DFT results

Calculations on KFe2BiAs (I4mm, tetragonal) ((100) plane strained biaxially by +1.5%) with WC yield a mean atomic volume of 21.4 Å³/atom.
With DFT (PBEsol), we obtain for ThSbS (P4/nmm, tetragonal) (cell parameters taken from ThSbSe) a lowest optical phonon frequency at Γ (imaginary shown as negative) of 56.07 cm-1.
With DFT (r2SCAN), we obtain for K6NbSbSe8 (R3, rhombohedral) a formation enthalpy of -1.18 eV per atom.
Calculations on Pb2BiTaO6 (Amm2) (+1% biaxial strain in the (001) plane) with DFT (PBEsol) yield an a of 8.147 Å, a cell length b of 6.394 Å, a unit-cell edge length c of 6.405 Å, a crystallographic density Dx of 8.961 g/cm³, an average nearest-neighbor distance ⟨dNN⟩ of 2.073 Å and a minimum first-shell distance around Ta of 1.850 Å.
With r2SCAN+rVV10, we obtain for Ge2Ga2Te5 (P-3m1, trigonal) ((0001) plane strained biaxially by +1.2%) an average in-plane stress (tensile positive) of 1.098 GPa.
In experiments on SrRuO3 (Pnma) at ambient pressure, the ordered moment is 1.4 μB (for Ru, neutron powder diffraction). With DFT (PBEsol), we obtain for cubic perovskite monostrontium ruthenate (pressure: 7.5 GPa) a spin polarization near the Fermi level of 8.90 % and a largest atomic spin magnetic moment of 0.530 Bohr magnetons.
In experiments on unstrained AlSb (phase not stated), the smallest direct gap is 2.2 eV (77 K). Calculations on wurtzite aluminium antimonide ([11-20], [0001] shear strain component = +4.5%) with GW (G₀W₀@PBE) yield a computed minimum direct energy gap of 1.352 eV.
Calculations on TiHf2C2N (I4mm, tetragonal) (ε = -4.5% along [110], all other strain components zero) with DFT (PBE) yield an average DOS within approximately ±0.2 eV of the Fermi level of 0.227 states/eV per atom.